Q: What does DFT-PBEsol give for the (111) face of L12 AlCu$_3$ (4.3 Å thick film) (remark: doubtful: it includes the strain energy of another functional's geometry)?
A: The specific surface energy is 1.8 J/m^2.

Q: What does DFT (LDA) give for the (0001) face of δ-Pd$_2$Al$_3$ (5.2 Å thick film)?
A: The mean density of states in a window of roughly ±0.2 eV centred on E$_F$ is 0.362 states/eV per atom.

Task: estimate the DFT (LDA) result for VGe2Sb (R3m).
Answer: mean atomic volume 19 Å3/atom

Task: estimate the DFT-PBE result for the (0001) surface of Mo2As2O (R-3m) (6.3 Å film).
Answer: mean density of states in a window of roughly ±0.2 eV centred on E$_F$ 0.997 states/eV per atom

Task: estimate the DFT-r2SCAN result for PtCu4 (Immm).
Answer: mean density of states in a window of roughly ±0.4 eV centred on E$_F$ 0.347 states/eV per atom

Q: What does LAK give for Ta$_2$O$_5$ (Cmmm, No. 65) (remark: doubtful: it includes the strain energy of another functional's geometry)?
A: The formation energy is -3.2 eV atom⁻¹.
Measurements on Ta2O5 (β, orthorhombic) find a formation enthalpy of -2047.3 kJ/mol, or -3.0313 eV/atom.

Q: What does rev-vdW-DF2 give for InAlTe$_2$ (P-6m2, No. 187)?
A: The C$_{33}$ is 30.15 GPa, the C$_{44}$ is 8.41 GPa, the ω$_{max}$(Γ) of the simulation cell is 416.7 1/cm and the Poisson's ratio (Voigt–Reuss–Hill average) is 0.250.

Q: What does RPBE give for $\mathrm{O_{N}}$ in Ta$_2$CN (Pmma, No. 51) (site fraction 1/8) (remark: doubtful: it includes the strain energy of another functional's geometry)?
A: The substitution energy E$_{sub}$ is -1.3 eV.

Task: estimate the DFT-PBE result for the (001) face of NiB (Cmcm, No. 63) (4.5 Å thick film).
Answer: avg. NN distance r$_{NN}$ 1.932 Å, slab thickness d between the centres of the outermost atoms 2.861 Å and shortest interatomic distance 1.790 Å

Q: What does DFT-PBEsol give for Al substituting for Si in diamond cubic Si (Fd-3m) (1 in 54) (remark: doubtful)?
A: The total spin moment m$_s$ of the cell is 0.000 μ_B and the highest spin moment of any atom is 0.000 μ_B.

Q: What does DFT-PBE give for the (010) face of MgGeP$_2$ (Pna2$_1$, No. 33) (8.2 Å thick film)?
A: The ionization energy is 5.5 eV.

Q: What does DFT-PBE give for Al$_4$As$_3$P (Pm-3m, No. 221)?
A: The bulk modulus K is 86 GPa.

Q: What does DFT-PBE give for the (11-20) surface of InBPSb (P3m1) (5.9 Å film)?
A: The avg. NN distance r$_{NN}$ is 2.159 Å, the slab thickness d between the centres of the outermost atoms is 4.338 Å and the shortest interatomic distance is 1.861 Å.

Q: What does DFT-PBE give for CoIr (C2/m, No. 12)?
A: The mean density of states in a window of roughly ±0.4 eV centred on E$_F$ is 1.284 states/eV per atom, the spin polarization around the Fermi energy is -6.06 %, the highest spin moment of any atom is 1.484 μ_B, the unscreened plasma energy averaged over polarisation directions is 5.511 eV, the mean ρ$_0$ × λ over crystal directions is 5.919 10⁻¹⁶ Ω m² and the alloy formation energy referenced to the P63/mmc phases of cobalt and iridium is -32.91 meV per atom.

Q: What does PBE+D3(BJ) give for MoTe$_2$ (P2$_1$/m, No. 11)?
A: The formation energy is -0.2 eV atom⁻¹.
When MoTe2 (P21/m) is measured, the formation enthalpy is -84 kJ/mol (powder, 298.15 K, quoted from O'Hare and Hope).

Task: estimate the DFT (LDA) result for the (11-20) face of LiFeSSe (P3m1, No. 156) (5.3 Å thick film) (remark: doubtful).
Answer: avg. NN distance r$_{NN}$ 2.214 Å, slab thickness d between the centres of the outermost atoms 4.752 Å and shortest interatomic distance 2.086 Å